Simulation summary

face-centered cubic thorium by GGA-PBEsol -> volume 30.5 Å³ per atom [experimental value: volume 32.86 Å³/atom (diffraction)]
NiAs-type titanium monosulfide by GGA-PBEsol -> volume 14.3 Å³ per atom [experimental value: volume 15.18 Å³/atom (diffraction)]
α-ThSi2-type lanthanum disilicide by GGA-PBEsol -> volume 21.0 Å³ per atom
Al4CdPt [R-3m, no. 166] by PET-OMat-S (machine-learned potential) -> volume 19.3 Å³ per atom
face-centered cubic platinum by SevenNet-0 (machine-learned potential) -> volume 15.8 Å³ per atom [experimental value: volume 15.08 Å³/atom (diffraction)]
In3AlN4 [Cm] by r²SCAN -> volume 14.2 Å³ per atom
ordered Sn0.25Si0.5Ge0.25 [P3m1, no. 156] by optB88-vdW -> volume 25.2 Å³ per atom
zircon-type LuVO4 [I41/amd] by GGA-PBE -> volume 13.1 Å³ per atom [experimental value: volume 12.80 Å³/atom (298 K, diffraction)]
ordered Zn0.5Cd0.5S0.5Se0.375Te0.125 [Pm, no. 6] by GGA-PBE -> volume 25.4 Å³ per atom
Hg7Rb2 [P-3m1, no. 164] by optB86b-vdW -> volume 30.9 Å³ per atom
TiHg2Se4 [C2, no. 5] by SevenNet-0 (machine-learned potential) -> volume 29.1 Å³ per atom
InScO3 [R32, no. 155] by MACE-MPA-0+D3(BJ) (machine-learned potential) -> volume 12.4 Å³ per atom
KNaLa2Sn4O12 [Pmm2] by GGA-PBE -> volume 13.8 Å³ per atom
Pt3Ga [R-3m] by PET-OMat-S (machine-learned potential) -> volume 15.3 Å³ per atom [experimental value: Pt3Ga (P4/mbm): volume 14.76 Å³/atom (diffraction)]
ordered Hg0.5Mg0.5Se0.5Te0.5 [R3m, no. 160] by MACE-MPA-0+D3(BJ) (machine-learned potential) -> volume 30.9 Å³ per atom
ordered WTiS2.5Te1.5 [Cm, no. 8] by r2SCAN+D3(BJ) -> volume 21.2 Å³ per atom